Calculated properties

CoSb2-type iridium dinitride, +2.4% uniaxial strain along [010] by DFT-r2SCAN (remark: without LO-TO splitting) => maximum zone-center phonon frequency (no LO-TO splitting) 873 1/cm
MgCdHg2Se4 (I-42m) by PBE0 => softest optical mode frequency at q = 0 (negative if unstable) 26.34 1/cm
Sr2CaAu (Amm2) by DFT-r2SCAN => electronic DOS in a window of about ±0.2 eV centered on the Fermi energy 0.684 states/eV per atom, average electron speed at the Fermi level 3.802 10⁵ m/s, polarization-averaged intraband plasma energy 2.848 eV, product of resistivity and electron mean free path, averaged over directions 27.79 10⁻¹⁶ Ω m²
K2CaCdSb2 (P-4m2), -1.2% uniaxial strain along [100] by DFT-HSE06 => calculated E_gap 1.27 eV
NaAlP2Se4S2 (P1) by r2SCAN+D3(BJ)-ATM => heat of formation -0.67 eV per atom
TiMo3C2P2 (P3m1) by optPBE-vdW => electronic DOS in a window of about ±0.2 eV centered on the Fermi energy 0.534 states/eV per atom
PtAsTe (Pmn2_1) by vdW-DF-cx => heat of formation -0.24 eV per atom
Au2Ga2SSe3 (C2) by DFT-HSE06 (remark: doubtful: this method may have relaxed the cell to another structure than the given one) => calculated E_gap 1.91 eV
Rb2MgZnF6 (Fm-3m) by DSH => calculated smallest direct gap 11.94 eV
C49-titanium disilicide by HISS => cell volume per atom 13.8 Å³ per atom; vs experimental value: TiSi2 (Fddd): volume = 14.14 Å³/atom (diffraction)
L12 TiRh3, +3% uniaxial strain along [111], other dimensions held by DFT-r2SCAN => average nearest-neighbour interatomic distance 2.701 Å, shortest Ti–neighbor distance in the first coordination shell 2.701 Å, longest Ti–X distance (X = first-shell neighbor) 2.756 Å
Sc6AlN7 (Immm), -0.8% biaxial strain in the (001) plane by r2SCAN+rVV10 => calculated smallest direct gap 0.768 eV
VRhSn (F-43m), on the lattice of TaRhSn by WC => calculated E_gap 0.36 eV
CsYHgF6 (P312), -1% uniaxial strain along [0001] by DFT-r2SCAN => softest optical mode frequency at q = 0 (negative if unstable) 48.50 1/cm, average electronic part of the relative permittivity 2.094, mean long-wavelength refractive index 1.447, birefringence Δn (ne − no) -0.072
Ru2CoAl4 (R-3m), -1% uniaxial strain along [11-20] by DFT-r2SCAN => electronic DOS in a window of about ±0.2 eV centered on the Fermi energy 0.491 states/eV per atom, ΔE vs. the undeformed cell 0.892 meV per atom, uniaxial stress σ (positive in tension) -2.014 GPa
Y4SiGe3O14 (Pm) by DFT-PBEsol => bulk modulus K 101 GPa
FrBrCl (C2/m) by AM05+SOC => calculated E_gap 2.38 eV
GaAlPSb (P3m1) by DFT-r2SCAN => hole effective mass (harmonic mean over directions) 0.186 m0
Sc2NS (P6_3/mmc) by LAK => electronic DOS in a window of about ±0.2 eV centered on the Fermi energy 0.394 states/eV per atom
CsKRb2Na4Te4 (I4mm) by DFT-r2SCAN (remark: without LO-TO splitting) => maximum zone-center phonon frequency (no LO-TO splitting) 189 1/cm
MgCdZn2SeS3 (Cm) by MACE-MPA-0+D3(BJ) (machine-learned potential) => cell volume per atom 22.3 Å³ per atom
Pt2AlGe (Pmc2_1) by DFT-HSE06 => electronic DOS in a window of about ±0.4 eV centered on the Fermi energy 0.172 states/eV per atom, highest Γ-point phonon frequency of the simulation cell 358.5 1/cm
Ga2AlN3 (P3m1), +3% uniaxial strain along [0001] by DFT-PBEsol => cell volume per atom 11.3 Å³ per atom
ZrTiTa2Mo6 (Amm2) by DFT-PBEsol => bulk modulus K 216 GPa